Calculated properties

We ran r2SCAN meta-GGA on Fe2LaBaO6 [Fm-3m, cubic] (remark: doubtful) and found that its Hill-averaged shear modulus GH is 95.70 GPa, its Young's modulus (Voigt–Reuss–Hill average) is 238.8 GPa, its Hill-averaged Poisson ratio is 0.248, its longitudinal sound velocity vl (polycrystalline) is 6.532 km/s, its polycrystalline transverse sound velocity is 3.783 km/s and its θD from elastic constants is 545.8 K.
When the (010) surface of W2GeSi3 [Amm2] (9.1 Å film) is calculated with GGA-PBEsol, the average nearest-neighbor distance ⟨dNN⟩ is 2.529 Å, the extent of the slab's atomic coordinates along the surface normal is 7.363 Å and the shortest nearest-neighbor distance is 2.489 Å.
We ran GGA-PBEsol on an ordered Zr0.25Ti0.75N(110) slab [P4/mmm, tetragonal] (4.3 Å film) and found that its γ_surf is 1.51 J m-2.
We ran rVV10 on the (100) surface of Cu2Sb-type MnAlGe [P4/nmm] (9.6 Å film) and found that its total magnetic moment per atom is 0.72 μ_B/atom.
When an isolated sheet of epsilon-gallium monoselenide (3 layers) is calculated with MS2, the valence band maximum below the vacuum level is 5.51 eV. Measurements on GaSe (P-6m2) find an ionisation energy of 5.4 eV (ultraviolet photoemission in ultrahigh vacuum).
When a neutral As-on-Sn antisite defect (As_Sn) in cadmium tin diarsenide [R-3m, rhombohedral] (28-atom cell) is calculated with r2SCAN meta-GGA, the average outward displacement of the defect's nearest neighbors is -0.091 Å and the maximum host-atom displacement Δr_max is 0.094 Å.
We ran r²SCAN+D3(BJ)-ATM+SOC on TaMoSe4 [P-6m2] and found that its D(E) averaged from about 0.4 eV below to about 0.4 eV above EF is 0.332 states/eV per atom.
We ran PET-OMat-S (machine-learned potential) on Se-site Cl (Cl_Se) (6-fold site) in Bi2Se [P-3m1, trigonal] (1 in 12) and found that its ΔE_sub is -1.14 eV.
When NaLiNb2O6 [R3] is calculated with HSE06@PBE, the calculated bandgap is 5.13 eV.
We ran r2SCAN meta-GGA on a neutral vacant Si site (Va_Si) in nickel monosilicide [Pmmn, orthorhombic] (32-atom cell) and found that its average outward displacement of the defect's nearest neighbors is -0.013 Å and its maximum host-atom displacement Δr_max is 0.137 Å.
We ran GGA-PBE on zinc blende titanium(IV) carbide and found that its formation energy is -0.21 eV/atom. Experimentally, TiC (NaCl type, Fm-3m) has a formation enthalpy of -185 kJ/mol (298 K).
We ran SevenNet-l3i5 (machine-learned potential) on ordered ZnS0.5Se0.5 [R3m, rhombohedral] and found that its formation energy is -0.76 eV/atom.
We ran r2SCAN meta-GGA on N substituting for O (site 1 of 2) in SnSiO4 [C2221] (1 in 16) (remark: doubtful: it includes the strain energy of another functional's geometry) and found that its ΔE_sub is 4.90 eV.
We ran MACE-MPA-0 (machine-learned potential) on ordered Si0.5Ge0.5O2 [P1, triclinic] and found that its formation energy is -2.35 eV/atom.
When RbCsSe [P4/nmm, tetragonal] is calculated with HSE06@PBE, the calculated bandgap is 2.70 eV.
We ran GGA-PBE on a palladium diselenide(010) slab [Pa-3, cubic] (6.3 Å film) and found that its workfunction is 5.03 eV. Experiment gives PdSe2 (puckered pentagonal layered, Pbca) a work function of 4.88 eV (film, 20 layers, Kelvin probe force microscopy).